Within PBE, a (100) slab of SnZr2SiO8 (I-4m2) (slab thickness = 10.2 Å) is found to have a computed smallest direct gap of 2.678 eV.
A (11-20) slab of HgMnSeTe (P3m1) (slab thickness = 8.8 Å) was studied in HSE06 (remark: not the ground state), where its computed band gap equals 1.32 eV.
Neutral O in an interstitial position in SnZnPAs (R3m) (28-site supercell) was studied in PBE, where its density of states within about 0.4 eV of the Fermi level equals 0.118 states/eV per atom.
Within LDA, AlIn5Sb6 (Pm) is found to have a formation energy of -0.08 eV per atom.
Within PBE, Hf2SiGeO8 (Cm) is found to have a density of 3.062 g/cm³, a mean distance to the nearest neighbour of 1.760 Å, a lattice constant a of 14.81 Å, a lattice constant b of 5.743 Å, a lattice constant c of 10.28 Å and a β of the conventional cell of 133.4 °.
Within optB88-vdW, the neutral C self-interstitial in NbTaVC3 (P3m1) (24-site supercell) is found to have a density of states within about 0.4 eV of the Fermi level of 0.410 states/eV per atom.
Within PBEsol, a (11-20) slab of AlGa3InP5 (R3m) (slab thickness = 7.8 Å) is found to have an ionization energy of 5.45 eV.
Within vdW-DF-cx, Cu incorporated on the Zn sublattice (site 5 of 5) in Zn5Mg2O7 (R3m) (1 in every 15 substituted) is found to have a net spin moment of the cell of 1 μB and a largest spin moment on one atom of 0.539 μB.
Sn incorporated on the In sublattice in CuAu-ordered AlInAs2 (with 25% tin) was studied in PBEsol, where its lattice constant a equals 4.159 Å, its lattice constant c equals 5.945 Å, its mean distance from the doped site to its 4 nearest neighbours equals 2.677 Å and its change in volume per atom equals 1.256 %.
Within PBE, CoIrGeSi (P21) is found to have a formation energy of -0.36 eV per atom.
A sheet of TaAlTe4 was studied in PBEsol, where its density of states within about 0.4 eV of the Fermi level equals 0.360 states/eV per atom.
Within PBEsol, a (010) slab of niobium pentoxide (Pmmn) (slab thickness = 6.5 Å) is found to have a surface energy of 0.82 J/m².
Within r²SCAN, the (110) surface of Ni2Au3Al3 (P4mm) (6.9 Å film) is found to have a surface energy of 0.98 J/m².
Sn incorporated on the Sb sublattice in paraelectric antimony sulfoiodide (1 in every 8 substituted) was studied in r2SCAN+D3(BJ), where its net spin moment of the cell equals 0.999 μB and its largest spin moment on one atom equals 0.228 μB.
A neutral Si interstitial in SrAg2Si2 (I4/mmm) (25-atom cell) was studied in r²SCAN, where its density of states within about 0.4 eV of the Fermi level equals 0.235 states/eV per atom.
A (11-20) slab of w-boron nitride (P63mc) (slab thickness = 6.4 Å) was studied in LDA, where its surface energy equals 2.87 J/m².
Within PBE+D3(BJ), a sheet of 2H-tantalum disulfide (4L) is found to have a density of states within about 0.2 eV of the Fermi level of 0.734 states/eV per atom.
Zn incorporated on the In sublattice (site 2 of 4) in AlGa3In4N8 (P3m1) (1 in every 12 substituted) was studied in r²SCAN, where its computed widest gap near the Fermi level equals 0.546 eV and its computed gap between filled and empty levels equals 0.000 eV.
GaAl2InPAs3 (Pm) was studied in PET-OMAD-S (machine-learned potential), where its volume equals 23.4 Å³ per atom.
O substituting for N in Ti2CN (I41/amd) (1 in 8) was studied in MACE-MPA-0 (machine-learned potential), where its substitution energy equals -1.92 eV.
Sn incorporated on the Bi sublattice (site 1 of 2) in AlGaBi2O6 (R3) (1 in every 8 substituted) was studied in optB88-vdW, where its net spin moment of the cell equals 1 μB and its largest spin moment on one atom equals 0.366 μB.
A (110) slab of NbTi (I41/amd) (slab thickness = 4.6 Å) was studied in PBE (remark: doubtful: it includes the strain energy of another functional's geometry), where its surface energy equals 1.99 J/m².
As measured, CsO (Immm) has a volume of 26.11 Å³/atom (diffraction). Within PBEsol, CsO (Immm) is found to have a volume of 25.4 Å³ per atom.
Within PBE+D3(BJ), Nb2Br5Cl3 (Cm) is found to have a volume of 27.3 Å³ per atom.
Within PBE, Mo2W2Te5SSe2 (Cm) is found to have a computed widest gap near the Fermi level of 0.737 eV and a computed gap between filled and empty levels of 0.737 eV.
Within PBEsol, a (110) slab of tantalum (Im-3m) (slab thickness = 4.6 Å) is found to have a density of states within about 0.2 eV of the Fermi level of 1.490 states/eV per atom.
Within r²SCAN, Ge3Si (P-6m2) is found to have a lattice constant a of 3.950 Å and a lattice constant c of 13.05 Å.
Within PBE, a neutral Si-on-C antisite (site 2 of 3) in a sheet of PbSi3C3Sn (relative to the pure elements, supercell of 32 atoms) (remark: doubtful: it includes the strain energy of another functional's geometry) is found to have a formation energy of 2.71 eV.
A (010) slab of Al2In2PAs3 (Cm) (slab thickness = 4.1 Å) was studied in PBEsol+D3, where its electron affinity equals 3.55 eV.
Within r²SCAN, a neutral Nb-on-Ti antisite (14-fold site) in NbTi5 (P6/mmm) (36-site supercell) is found to have a density of states within about 0.4 eV of the Fermi level of 1.176 states/eV per atom.
Within r²SCAN, BiI3-type vanadium(III) bromide is found to have a computed band gap of 0.39 eV.
Within r²SCAN, the (110) surface of TlBi (F-43m) (14.5 Å film) (remark: doubtful: the cells may differ in a second way, such as a distortion that only some of them made, so their differences needn't come from the stated change) is found to have a mean distance to the nearest neighbour of 2.971 Å.